DFT results

Ta₂Nb₃N₅ (#38) / WC (remark: doubtful: it includes the strain energy of another functional's geometry) / formation energy from the elements -1.5 eV atom⁻¹
TiVCo₂Si₂ (#31) / DFT-LDA (remark: doubtful: it includes the strain energy of another functional's geometry) / formation energy from the elements -0.7 eV atom⁻¹
W2B (I4/mcm) / DFT-LDA (remark: doubtful: it includes the strain energy of another functional's geometry) / formation energy from the elements -0.3 eV atom⁻¹; vs lab value: formation enthalpy = -0.226 eV/atom (tetragonal C16 CuAl2-type, 298 K)
AlGa₄AsSb₄ (#8) / DFT (PBEsol) / formation energy from the elements -0.1 eV atom⁻¹
InGa2AsP2 (Cc) / WC (remark: doubtful: it includes the strain energy of another functional's geometry) / formation energy from the elements -0.3 eV atom⁻¹
InGaSSe (#160) / PET-OMAD-S+D3(BJ) (machine-learned potential) / formation energy from the elements -0.5 eV atom⁻¹
Co4Cu3 (P3m1) / DFT (PBEsol) / formation energy from the elements 0.1 eV atom⁻¹
Co3RuSi8 (Pm-3m) / DFT (PBE) / formation energy from the elements -0.4 eV atom⁻¹
TiNiSi (#189) / MACE-MPA-0 (machine-learned potential) (remark: doubtful: it relaxed to a cell whose proportions differ from the given one's by over 8%) / formation energy from the elements -0.7 eV atom⁻¹
Ga₆Te₃SeS₂, 2D sheet / r2SCAN meta-GGA / formation energy from the elements -0.5 eV atom⁻¹
Hf₄Se₃S₅ (#8) / r2SCAN+rVV10 (remark: doubtful: it includes the strain energy of another functional's geometry) / formation energy from the elements -1.7 eV atom⁻¹
CsICl₂ (#166) / DFT (PBEsol) / formation energy from the elements -1.3 eV atom⁻¹; vs lab value: formation enthalpy = -511 kJ/mol (powder, reaction calorimetry with aqueous silver nitrate)
In₃AlN₄ (#47) / MACE-MPA-0 (machine-learned potential) / formation energy from the elements 0.0 eV atom⁻¹
MnP-type PdSi / MS2 (remark: doubtful: it includes the strain energy of another functional's geometry) / formation energy from the elements -0.4 eV atom⁻¹; vs lab value: formation enthalpy = -57.7 kJ/mol (298 K)
MoPO₅ (#85) / DFT (PBEsol) / formation energy from the elements -2.1 eV atom⁻¹
WMoS₂Te₂ (#8), 2D sheet, 1L nanosheet / PET-OMAD-S+D3(BJ) (machine-learned potential) / formation energy from the elements -0.4 eV atom⁻¹